Computed values

| Compound | Space group | Case | Theory | Remark | Result | observed |
|---|---|---|---|---|---|---|
| NbAsP | P2/c | superlattice with a 2 + 2 repeat | HSE06 hybrid DFT | - | calculated bandgap energy 0.00 eV | - |
| AuPdLi | P-4m2 | superlattice with a 2 + 2 repeat | DFT-LDA | doubtful: it includes the strain energy of another functional's geometry | heat of formation -0.25 eV per atom | - |
| Mg$_4$ZnSiAl$_4$ | Pmmm | superlattice with a 1 + 1 repeat | HSE06 hybrid DFT | - | calculated bandgap energy 0.00 eV | - |
| GaAu$_3$Te$_2$Se$_2$ | Fmm2 | superlattice with a 1 + 1 repeat | r2SCAN meta-GGA | - | mean interatomic distance between selenium and its 4 nearest neighbouring atoms 2.550 Å | - |
| Nb5Mn | Cmmm | - | MS2 | doubtful: it includes the strain energy of another functional's geometry | heat of formation 0.00 eV per atom | - |
| A-type Y2O3 | P-3m1 | - | DD-r2SCANH | - | calculated bandgap energy 6.62 eV | Y2O3 (cubic, Ia-3): band gap 5.6 eV |
| GaNiPdPt | Pmmm | - | r2SCAN meta-GGA | - | net magnetic moment μ 0.21 μB/atom | - |
| SnIrSe | P2$_1$/c | - | HSE06 hybrid DFT | - | calculated bandgap energy 0.99 eV | - |
| aluminum diboride | P6/mmm | - | HSE06 hybrid DFT | - | bulk elastic modulus 196 GPa | bulk modulus 170 GPa |
| ZrHfB$_4$ | P6/mmm | superlattice with a 1 + 1 repeat | r2SCAN meta-GGA | - | DOS near E$_F$ (about ±0.4 eV) 0.097 states/eV per atom; Voigt–Reuss–Hill shear modulus 246.1 GPa; VRH Young's modulus 555.6 GPa; C11 600.1 GPa; C12 59.07 GPa; C13 120.6 GPa | ZrHfB4 (alloy, P6/mmm): Young's modulus 528.2 GPa (98% dense, micro-indentation) |
| Ti2Co3Ir3 | R-3m | 2 + 2 superlattice | SevenNet-l3i5 (machine-learned potential) | - | heat of formation -0.49 eV per atom | - |
| CrFeIr6 | P4/mmm | 1 + 1 superlattice | DFT (PBEsol) | - | atomic volume 13.5 Å³ per atom | - |
| SnMgSeTe | P63mc | - | DFT (PBEsol) | - | effective mass of electrons 0.31 m₀ | - |
| MnCrAsP | P2$_1$ | superlattice with a 2 + 2 repeat | SevenNet-0 (machine-learned potential) | - | heat of formation -0.47 eV per atom | - |
| bismuth selenoiodide | P6$_3$mc | - | r2SCAN+D3(BJ) | - | bulk elastic modulus 21 GPa | - |
| Sr2LiAgIn4Sn2 | Aem2 | 2 + 2 superlattice | HSE06 hybrid DFT | - | atomic volume 27.1 Å³ per atom | - |
| NbTaS$_4$ | P3m1 | superlattice with a 2 + 2 repeat | r2SCAN+D3(BJ) | - | DOS near E$_F$ (about ±0.4 eV) 0.540 states/eV per atom | - |
| tungsten diboride | R-3m | - | MGGAC | - | DOS near E$_F$ (about ±0.4 eV) 0.269 states/eV per atom | - |
| Ni$_2$Co$_3$Y | P6/mmm | - | MS-B86bl | doubtful: it includes the strain energy of another functional's geometry | heat of formation -0.17 eV per atom | - |
| Ru$_3$As$_2$ | P-3m1 | - | rev-vdW-DF2 | - | DOS near E$_F$ (about ±0.4 eV) 0.731 states/eV per atom | - |
| V6GaIr | Pm-3 | 1 + 1 superlattice | DFT-LDA | doubtful: it includes the strain energy of another functional's geometry | heat of formation -0.38 eV per atom | - |
| Co$_2$TiTa | P4/mmm | superlattice with a 1 + 1 repeat | DFT-LDA | - | DOS near E$_F$ (about ±0.4 eV) 1.434 states/eV per atom; maximum site-projected spin moment 0.000 Bohr magnetons | - |
| TiZrMg$_2$O$_6$ | R3 | superlattice with a 1 + 1 repeat | r2SCAN50 | - | calculated bandgap energy 8.92 eV | - |
| Zr2NbVC2N2 | P2/m | 2 + 2 superlattice | HSE03+SOC | - | DOS near E$_F$ (about ±0.4 eV) 0.302 states/eV per atom | - |